Crystal	Symmetry	Case	Theory	Remark	Result	experiment
NbNi4	Imma	(001) surface, 12.2 Å film	r2SCAN meta-GGA	-	work function 4.77 eV	-
cubic RbKNaSb	No. 216	-	HSE06 hybrid DFT	-	computed band gap 1.27 eV	-
tetragonal ScV3Ru4	No. 123	Ti_V defect (site 2 of 3), substituted fraction x = 1/12	r2SCAN meta-GGA	-	substitution energy -1.17 eV	-
tetragonal CoSn2 (cobalt distannide)	No. 140	Ta_Co defect, substituted fraction x = 1/8	r2SCAN meta-GGA	-	substitution energy 0.30 eV	-
Fe2Al	I4/mmm	(110) surface, 10.1 Å film	DFT (PBEsol)	-	work function 4.91 eV	-
rhombohedral La4N2O	No. 166	-	r2SCAN meta-GGA	-	density of states within about 0.2 eV of the Fermi level 0.608 states/eV per atom	-
(11-20) trigonal ZrTa2SiC4 surface	No. 156	slab thickness = 5.0 Å	r2SCAN meta-GGA	doubtful: it includes the strain energy of another functional's geometry	surface energy 1.83 J/m²	-
monoclinic Cd5SSeTe3	No. 8	-	DFT (PBEsol)	-	computed gap between filled and empty levels 0.113 eV	-
Ba4Zn4P2BiSbO2	P1	-	B3LYP	-	computed band gap 1.38 eV	-
tetragonal Li2La4AgAuO4Se4	No. 121	-	B1WC	doubtful: it includes the strain energy of another functional's geometry	energy of mixing from LiLa2AgO2Se2 and LiLa2AuO2Se2 in the P-4m2 structure -0.250 meV/atom	-
tetragonal FeWO4Cl	No. 129	neutral V_W defect, 28-atom cell, chemical potentials of the pure elements	r2SCAN+rVV10	not the ground state	formation energy 14.81 eV	-
tetragonal Y3Ru2In	No. 123	-	r2SCAN meta-GGA	-	density of states within about 0.2 eV of the Fermi level 0.490 states/eV per atom	-
monoclinic ordered GaP0.25As0.75	No. 8	neutral As_P defect (site 1 of 2), supercell of 32 atoms	HSE06 hybrid DFT	-	computed widest gap near the Fermi level 1.677 eV; computed gap between filled and empty levels 1.677 eV	GaP0.25As0.75 (alloy, F-43m): band gap = 1.72 eV (film, photoluminescence)
tetragonal AuCuIn4	No. 123	neutral V_Au defect, 24-atom cell, chemical potentials of the pure elements	r2SCAN meta-GGA	-	formation energy 1.30 eV	-
(110) orthorhombic CaBiO2I surface	No. 63	slab thickness = 10.5 Å	DFT (PBEsol)	-	ionization energy 5.24 eV	-
Cs2CuAuCl6	I4/mmm	-	r2SCAN meta-GGA	-	lattice constant a 7.214 Å; lattice constant c 10.87 Å	-
rhombohedral MgHg3S3Se	No. 160	-	PET-MAD-S 1.6 (machine-learned potential)	-	elastic constant C44 13.47 GPa; Poisson's ratio (Hill average) 0.374; longitudinal speed of sound in a polycrystal 3.362 km/s; transverse speed of sound in a polycrystal 1.507 km/s; elastic Debye temperature 170.5 K	-
trigonal MgCd3Se3Te	No. 156	Cl_Se defect (site 3 of 3), substituted fraction x = 1/12	r2SCAN meta-GGA	-	lattice constant a 4.414 Å; lattice constant c 14.31 Å; mean distance from the doped site to its 4 nearest neighbours 2.813 Å; change in volume per atom 1.234 %	-
orthorhombic LaYCo2	No. 38	-	WC	doubtful: it includes the strain energy of another functional's geometry	formation energy -0.06 eV per atom	-
trigonal Sr2SH2	No. 164	-	PET-MAD-S 1.6 (machine-learned potential)	-	volume 21.0 Å³ per atom	-
monoclinic PtInF6	No. 12	sheet, number of layers: 1	DFT (PBEsol)	doubtful: it includes the strain energy of another functional's geometry	formation energy -1.69 eV per atom	-
hexagonal LuCuSi	No. 194	-	DFT (PBEsol)	-	computed band gap 0.00 eV	-
orthorhombic Hf5Co2Sb	No. 69	Mo_Hf defect (3-fold site), substituted fraction x = 1/20	HSE06 hybrid DFT	-	density of states within about 0.4 eV of the Fermi level 0.625 states/eV per atom	-
rhombohedral Sc4Pd2AuAg	No. 166	neutral V_Pd defect, supercell of 32 atoms	r2SCAN meta-GGA	-	density of states within about 0.4 eV of the Fermi level 0.756 states/eV per atom	-
monoclinic Na2GeHfSe4	No. 10	neutral Hf_Na defect (site 1 of 2), supercell of 32 atoms	r2SCAN meta-GGA	-	mean outward shift of the defect site's first shell of neighbours -0.197 Å; largest shift of a host atom 0.259 Å	-
monoclinic Ca2Mg2Ag5Au3In4	No. 8	-	DFT (PBEsol)	-	volume 19.6 Å³ per atom	-
triclinic CaTl2HgF6	No. 1	neutral V_Tl defect (6-fold site), supercell of 30 atoms	vdW-DF2	-	net spin moment of the cell 1.002 μB; largest spin moment on one atom 0.402 μB	-
(10-10) trigonal TiPd7Cu4 surface	No. 164	slab thickness = 11.1 Å	r2SCAN meta-GGA	doubtful: the cell's symmetry or starting geometry may have kept it from a lower structure	work function 4.75 eV	-
Y6Rh5Ga	Immm	(001) surface, 7.2 Å film	HISS	-	density of states within about 0.2 eV of the Fermi level 0.559 states/eV per atom	-
(100) tetragonal Nb2Fe surface	No. 139	slab thickness = 6.2 Å	r2SCAN meta-GGA	-	density of states within about 0.2 eV of the Fermi level 1.115 states/eV per atom; spin polarisation near the Fermi level -0.84 %; largest spin moment on one atom 2.928 μB	-
monoclinic Ba6PdAg5	No. 12	-	r2SCAN meta-GGA	-	lattice constant a 5.702 Å; lattice constant b 17.06 Å; lattice constant c 8.139 Å	-
(010) orthorhombic CsClF2 surface	No. 58	slab thickness = 7.6 Å	SCAN+rVV10	-	computed smallest direct gap 4.629 eV	-